First-principles data

TiGeO4(110) (space group C2/m), slab thickness = 3.5 Å | HSE | calculated band gap: 4.77 eV
Ba2InTe4(100) (space group P21/m), slab thickness = 7.8 Å | HSE | calculated band gap: 0.00 eV
Cd2Zn8Se3S5Te2 (space group C2) | HSE | calculated band gap: 1.44 eV
Hf8Al (space group I4/mmm) | MS-PBEl | calculated band gap: 0.00 eV
KNaRu2O6(001) (space group C2/c), slab thickness = 13.7 Å | HSE (remark: not the ground state; doubtful: the cells may be in different spin or electronic states, so their differences needn't come from the stated change) | calculated band gap: 2.17 eV
V2MoO6 (space group P42/mnm) | vdW-DF-cx | calculated band gap: 0.00 eV
Mn3Ni2 (space group P4/mmm) | PBEsol+DMFT | calculated band gap: 0.00 eV
Zr3Ta3SiGe2 (space group P-6) | HISS | calculated band gap: 0.00 eV
Al5P2Sb3 (space group R3m) | rMS-RPBEl | calculated band gap: 0.81 eV
Na2ThAs2 (space group P-3m1), (10-11) surface, 13.7 Å film | HISS | calculated band gap: 0.66 eV
Pb4Se3Te(100) (space group Imm2), slab thickness = 9.3 Å | HISS+SOC | calculated band gap: 0.41 eV
Cs2SiH6(11-20) (space group P-3m1), slab thickness = 8.6 Å | HSE | calculated band gap: 2.63 eV
Ti4PdS8(110) (space group I-4m2), slab thickness = 9.9 Å | r²SCAN | calculated band gap: 0.00 eV
NbCoNiAl(110) (space group F-43m), slab thickness = 6.3 Å | HSE | calculated band gap: 0.00 eV
tetragonal double perovskite Cs2AgAuCl6(100), slab thickness = 10.8 Å | HSE | calculated band gap: 2.23 eV
TaOsSb (space group F-43m), (110) surface, 10.9 Å film | HSE | calculated band gap: 0.23 eV
HgIn4P4S(11-20) (space group R3m), slab thickness = 6.2 Å | N12-SX | calculated band gap: 1.49 eV
YbNi2Ge2 (space group I4/mmm) | TASK (remark: 4f levels left out) | calculated band gap: 0.00 eV [experimental value: band gap = 0 eV (a metal, no gap)]
K2H2SSe (space group P-1) | PBE0 | calculated band gap: 4.77 eV
HfPd2Cu, (100)-oriented slab, ~8 Å thick ({110} of the parent tetragonal lattice) | HSE | calculated band gap: 0.00 eV
Cr2Fe(010) (space group Fmmm), slab thickness = 9.7 Å | r²SCAN (remark: doubtful) | calculated band gap: 0.00 eV
Pt5Cu6Zn(001) (space group Immm), slab thickness = 17.1 Å | HSE | calculated band gap: 0.00 eV
PVS4 (space group C2/m), sheet, 1 layer | HSE06+D3(BJ) (remark: doubtful) | calculated band gap: 0.95 eV
Mg2La3Ag(101) (space group P4/mmm), slab thickness = 11.0 Å | HSE | calculated band gap: 0.00 eV